According to DFT-PBEsol, Sc4AlN5 [R-3m] (+2.4% biaxial strain in the (0001) plane, other dimensions held) has a strain energy per atom of 19.90 meV/atom and an average in-plane stress (tensile positive) of 12.10 GPa. At the MACE-MPA-0 (machine-learned potential) level, RhPd [P4/mmm, no. 123] (-1.2% uniaxial strain along [110]) (remark: without LO-TO splitting) shows a highest optical phonon frequency at Γ of 189 1/cm. At the DFT (r2SCAN) level, ordered TaMoGe0.5Si3.5 [P4mm, no. 99] shows a density of 8.055 g/cm^3, an average nearest-neighbor distance ⟨d_NN⟩ of 2.624 Å, a lattice parameter along the a axis of 3.247 Å, a c of 16.09 Å and an average distance from the Ta site to its 10 nearest neighbors of 2.690 Å. At the MACE-MPA-0 (machine-learned potential) level, β-Si3N4 (started as P63) shows an isotropic shear modulus μ (Hill approximation) of 127.0 GPa, a VRH Young's modulus of 323.8 GPa, an elastic constant C11 of 413.9 GPa, an elastic constant C12 of 173.7 GPa, an elastic constant C13 of 118.8 GPa and an elastic constant C33 of 501.9 GPa. When it is measured, the shear modulus is 122 GPa (β, ceramic, hot-pressed, directional average), the Young's modulus is 290 GPa (hot-pressed engineering ceramic), the C11 is 438 GPa (β, gas-pressure sintered polycrystal, single-crystal constants derived from X-ray elastic constants via Kröner model, X-ray diffraction), the C12 is 195 GPa (single crystal, Brillouin scattering), the C13 is 127 GPa (β, single crystal) and the C33 is 600 GPa (β, single crystal, single-crystal grains in sintered ceramic). At the DFT-PBE level, Ta3V [Cmmm, no. 65] shows an atomic volume of 17 Å³ per atom. According to PBE+U, PtCrO3 [R-3] has a largest local magnetic moment (spin contribution) of 3.100 μB. According to hybrid DFT (HSE06), a sheet of Mn2VSbSe5 has a magnetization M of 1.3 μ_B/atom. According to AM05, t-HfO2 (+2.4% uniaxial strain along [001], other dimensions held) has a strain energy per atom of 5.745 meV/atom and a σ_uniaxial (tensile > 0) of 6.598 GPa.